Computed values

Task: estimate the DFT (r2SCAN) result for ordered Ge₀.₄Sn₀.₆ in No. 160 ((0001) plane strained biaxially by +1.5%).
Answer: lattice strain Δd/d_0 of the (0001) planes -0.694 %

Task: estimate the BEEF-vdW result for AgAl₃ in No. 47 (in the NiAl₃ lattice).
Answer: DOS near E_F (about ±0.2 eV) 0.327 states/eV per atom and average Fermi velocity 10.59 10⁵ m/s

Q: What does DFT (PBEsol) give for Ta₂O₅ (tantala) in No. 65 (P = 1.5 GPa)?
A: The mean atomic volume is 13.7 Å³ per atom.
When Ta2O5 (Pmmm) at ambient pressure is measured, the volume is 12.73 Å³/atom (diffraction).

Task: estimate the r2SCAN+D3(BJ) result for TeSe₂ in No. 5 (uniaxial [010] strain of -2%).
Answer: strain energy per atom 0.595 meV atom⁻¹ and tension-positive uniaxial stress -0.342 GPa

Q: What does DFT (PBEsol) give for CaY₂Ru in No. 123?
A: The bulk resistivity × MFP, basal plane is 25.33 10⁻¹⁶ Ω m², the bulk resistivity × MFP, c direction is 16.90 10⁻¹⁶ Ω m², the Poisson's ratio (Hill) is 0.289, the speed of sound (longitudinal, polycrystalline) is 4.070 km s⁻¹, the speed of sound (shear waves, polycrystal) is 2.216 km s⁻¹ and the Θ_D (elastic) is 244.4 K.

Task: estimate the PET-OMat-S (machine-learned potential) result for VCl₃ (vanadium(III) chloride) in No. 167.
Answer: mean atomic volume 21.8 Å³ per atom
When VCl3 (R-3) is measured, the volume is 22.62 Å³/atom (diffraction).

Q: What does hybrid DFT (HSE06) give for HfTiIn in No. 129 (in the HfZrIn lattice)?
A: The DOS near E_F (about ±0.2 eV) is 0.731 states/eV per atom.

Q: What does PBE0 give for CaMg2H6 in P4/mmm?
A: The calculated band gap is 4.15 eV.